Rb2NaMn3F12 in P-1 was studied in r²SCAN+U, where its volume equals 15 A^3/atom. Within r²SCAN+rVV10, Cs2TiI2Br4 in I4/mmm is found to have a volume of 36 A^3/atom. Within r2SCAN, Mn3O2F2 in No. 12 is found to have a volume of 13 A^3/atom. Within r2SCAN, Mg2NiH4 in No. 111 is found to have a volume of 9 A^3/atom. As measured, Mg2NiH4 (C2/m) has a volume of 9.81 Å³/atom (diffraction). RbErO2 in No. 166 was studied in r²SCAN+rVV10, where its volume equals 16 A^3/atom. When it is measured, the volume is 16.66 Å³/atom (diffraction). Within r²SCAN+rVV10, RbNa5Bi2 in P3m1 is found to have a volume of 34 A^3/atom. Within r2SCAN, UB in No. 38 is found to have a volume of 13 A^3/atom. NaRuIF5 in P-1 was studied in r²SCAN+rVV10, where its volume equals 16 A^3/atom. Bi2HfTeO7 in No. 1 was studied in r²SCAN+D3, where its volume equals 15 A^3/atom. Within r²SCAN+rVV10, Sc5U3S8 in No. 166 is found to have a volume of 19 A^3/atom. Within r²SCAN+rVV10, Ti(SeO3)2 in No. 147 is found to have a volume of 14 A^3/atom. When Ti(SeO3)2 (P21/c) is measured, the volume is 13.75 Å³/atom (diffraction). NaCl-type GdSb was studied in r2SCAN, where its volume equals 31 A^3/atom. Experiment gives it a volume of 30.04 Å³/atom (diffraction). La2HgZrO6 in Pnnm was studied in r2SCAN, where its volume equals 16 A^3/atom. Within r2SCAN, YPtIn in No. 189 (spin polarization neglected) is found to have a volume of 22 A^3/atom. Within r2SCAN, LaAuAl in No. 62 is found to have a volume of 23 A^3/atom. Within HSE06, Ba2LaNbO6 in No. 12 is found to have a volume of 16 A^3/atom. Measurements on Ba2LaNbO6 (C2/m) find a volume of 16.10 Å³/atom (diffraction). Within PBE, YPd2O4 in I41/a is found to have a volume of 12 A^3/atom. hexagonal BaZrSe3 was studied in r²SCAN+rVV10, where its volume equals 28 A^3/atom. CrCoPt2 in No. 123 was studied in r2SCAN, where its volume equals 14 A^3/atom. Experimentally, it has a volume of 13.66 Å³/atom (diffraction). NaBa2FeS4 in No. 2 was studied in r2SCAN, where its volume equals 26 A^3/atom. Within PBE, Ta3Nb7Si4B2 in No. 8 is found to have a volume of 15 A^3/atom. Within r2SCAN, Na3MnO4 in No. 31 is found to have a volume of 15 A^3/atom. Within r²SCANh, AlWO4 in No. 12 is found to have a volume of 12 A^3/atom. In the lab, AlWO4 (C2/m) shows a volume of 9.78 Å³/atom (diffraction). cubic Sm2O3 was studied in HSE06, where its volume equals 16 A^3/atom. Experiment gives it a volume of 16.25 Å³/atom (diffraction). LaCuBiSb in No. 129 was studied in r2SCAN, where its volume equals 26 A^3/atom. Within r2SCAN, Ti2Co in No. 140 is found to have a volume of 15 A^3/atom. In experiments on Ti2Co (Fd-3m), the volume is 12.70 Å³/atom (diffraction). Within PBE, Zr2Nb3Ga3Sn in P63/mcm is found to have a volume of 19 A^3/atom. LiPO3 in No. 72 was studied in HSE06, where its volume equals 12 A^3/atom. Experimentally, LiPO3 (P21/c) has a volume of 11.91 Å³/atom (diffraction). CsTlAg2Te2 in No. 164 was studied in r²SCAN+rVV10, where its volume equals 33 A^3/atom. Within r2SCAN, Tl2CdF4 in No. 55 is found to have a volume of 19 A^3/atom. MoCl3 in No. 193 was studied in r²SCAN+rVV10, where its volume equals 24 A^3/atom. Experiment gives MoCl3 (C2/c) a volume of 22.32 Å³/atom (diffraction). Bi4Ti3O12 in No. 42 was studied in PBE, where its volume equals 14 A^3/atom. As measured, Bi4Ti3O12 (Fmmm) has a volume of 12.97 Å³/atom (diffraction).